Compound & Symmetry & Case & Theory & Mean atomic volume [A^3/atom] & expt. \\
\hline
antifluorite Mg2Sn & Fm-3m & at 1 GPa & revPBE & 26.5 & Mg2Sn (Fm-3m) at ambient pressure: volume = 25.73 Å³/atom (diffraction) \\
ordered Si$_{0.5}$Sn$_{0.5}$ & P-6m2 & -2.4% equibiaxial strain in (0001) & TPSS & 26.6 & - \\